First-principles data

r²SCAN+rVV10 run on C24H22CuN4O10S2 (P-1) finished: avg. Bader vol. (N) = 13.0 Å3, avg. Bader vol. (H) = 4.8 Å3, avg. Bader vol. (Cu) = 9.4 Å3, avg. Bader vol. (C) = 9.8 Å3, avg. Bader vol. (O) = 17.3 Å3, avg. Bader vol. (S) = 5.1 Å3
r²SCAN+rVV10 run on C22H12Cl2 (#14) finished: mean atomic volume = 10.1 Å^3/atom [measured: volume 10.46 Å³/atom (293 K, diffraction)]
r2SCAN run on CaCrFeC2 (#119) finished: reflectivity for light of wavelength 450 nm = 36 %, reflectivity for light of wavelength 550 nm = 36 %, reflectivity for light of wavelength 633 nm = 40 %, reflectivity for light of wavelength 650 nm = 40 %
r2SCAN run on SrYS2 (#166) finished: Drude plasma energy ħΩ_p = 4.46 eV, Fermi-surface rms average of vF = 7.14 ×10⁵ m/s, figure of merit ρ0λ = 18.3 ×10⁻¹⁶ Ω m², smallest intraband plasma frequency = 3.92 eV, maximum plasma frequency = 4.70 eV, resistivity–mean free path product along the best axis = 16.7 ×10⁻¹⁶ Ω m²
r2SCAN run on Zr6PdGa (#200) finished: Fermi-level density of states = 1.14 per eV per atom
r²SCAN+rVV10 run on Ba4As3 (I-43d) (remark: metallic, and in good metals electrons carry most of the heat) finished: ratio of bulk to shear moduli (K/G) = 2.32, longitudinal elastic wave velocity (vl) = 3.23 km s⁻¹, shear sound velocity = 1.69 km s⁻¹, mean acoustic wave velocity = 1.89 km s⁻¹, Debye temperature TD = 172 K, glass limit of κ_lat = 0.35 W/(m K)
HSE06 run on CaZnGe2N4 (#82) finished: calculated Eg = 3.08 eV
r2SCAN run on La2Ir3PtAs4 (#115) finished: Fermi-level density of states = 0.46 per eV per atom